DFT results

We ran PBEsol on α-hafnium metal (+3% shear strain between [0001] and [11-20]) and found that its resistivity ρ at 300 K is 31.8 μΩ·cm. Experiment gives unstrained Hf (hcp, P63/mmc) a resistivity of 35.1 μΩ cm (293 K).
We ran r2SCAN on Al (Fm-3m) (+0.75% biaxial strain in the (001) plane) (remark: doubtful: the k-mesh, or the interpolation on it, may be too coarse) and found that its resistivity ρ at 300 K is 2.2 μΩ·cm. In the lab, unstrained Al (Fm-3m) shows a resistivity of 2.655 μΩ cm (293 K, 99.99+% pure).
When AlB2-type scandium diboride (+2.25% shear strain between [11-20] and [1-100]) is calculated with PBEsol, the resistivity ρ at 300 K is 7.9 μΩ·cm. As measured, unstrained ScB2 (P6/mmm) has a resistivity of 55 μΩ cm.
We ran r2SCAN on copper (-0.75% biaxial strain in the (001) plane) and found that its resistivity ρ at 300 K is 1.7 μΩ·cm. In the lab, unstrained Cu (fcc, Fm-3m) shows a resistivity of 1.72 μΩ cm (293 K).
When Nb3TaN4 (P-6m2) (on the lattice of Nb3VN4) is calculated with PBEsol, the resistivity ρ at 300 K is 12.8 μΩ·cm.
When BaAl4 (I4/mmm) is calculated with PBEsol (remark: doubtful: the k-mesh, or the interpolation on it, may be too coarse), the resistivity ρ at 300 K is 23.8 μΩ·cm.
When elemental silver is calculated with PBEsol, the resistivity ρ at 300 K is 1.6 μΩ·cm. When it is measured, the resistivity is 1.59 μΩ cm (cubic, 293 K).
When B2 ruthenium monoaluminide (+2.4% biaxial strain in the (001) plane) is calculated with r2SCAN, the resistivity ρ at 300 K is 7.6 μΩ·cm. Experimentally, unstrained RuAl (Pm-3m) has a resistivity of 14.3 μΩ cm (polycrystal, 300 K, van der Pauw).
We ran PBEsol on tantalum metal (Im-3m) and found that its resistivity ρ at 300 K is 12.5 μΩ·cm. Experiment gives Ta (Im-3m) a resistivity of 13.1 μΩ cm (293 K).
When hexagonal close-packed rhenium (-1.2% biaxial strain in the (0001) plane) is calculated with PBEsol, the resistivity ρ at 300 K is 10.7 μΩ·cm. In the lab, unstrained Re (P63/mmc) shows a resistivity of 18.9 μΩ cm (273 K, electrical conductivity).
When Zr4CN3 (Pm-3m) is calculated with r2SCAN, the resistivity ρ at 300 K is 16.1 μΩ·cm.
We ran r2SCAN on nickel disilicide (Fm-3m) and found that its resistivity ρ at 300 K is 11.6 μΩ·cm. Experimentally, it has a resistivity of 50 μΩ cm.